First-principles data

[revTPSS] ordered Hf₀.₂₅Zr₀.₇₅S₂ (Cmmm, No. 65) (remark: doubtful: it includes the strain energy of another functional's geometry): formation energy = -1.30 eV/atom
[PET-OMAD-S (machine-learned potential)] HfMoN2 (P-6m2), -0.75% biaxial strain in the (0001) plane: volume = 10.4 Å³/atom
[DFT-PBEsol] ZrGeO₄ (P4/nbm, No. 125): elastic Debye temperature = 548.2 K
[DFT-PBE] Mg₂SnGeO₆ (R3, No. 146), (112̄0) plane strained biaxially by +2%: volume = 11.0 Å³/atom
[HSE06@PBE] ordered Ga₀.₅Al₀.₅N (R3m, No. 160): calculated band gap = 3.80 eV
[rigid-ion Morse (force field)] Ba₃ZrTi₂O₉ (P3̄m1, No. 164), under +1.5% shear between [0001] and [11̄00]: energy relative to the unstrained cell = 0.761 meV/atom, shear stress = 1.211 GPa
[rev-vdW-DF2] ZrSnSSe₃ (P3m1, No. 156): electron effective mass = 0.41 m_e
[PBE+D3(BJ)] RbLaAsCl (R3m, No. 160), (0001)-plane biaxial strain: +1%, cell clamped out of plane: energy relative to the unstrained cell = 1.538 meV/atom, mean in-plane stress, positive in tension = 0.721 GPa
[DFT-PBE] frankdicksonite (BaF₂): electron effective mass = 0.49 m_e
[optB88-vdW] HfV₃O₈ (Pmmm, No. 47) (remark: doubtful: it includes the strain energy of another functional's geometry): formation energy = -2.99 eV/atom
[PBE0] InGaAlP₃ (C222₁, No. 20): calculated band gap = 2.90 eV
[HSE03] PdCrO₂ (C2/m, No. 12), +3% [010] uniaxial strain: calculated band gap = 0.00 eV [observed: unstrained PdCrO2 (delafossite, paramagnetic, R-3m): band gap = 0 eV (metallic, no gap)]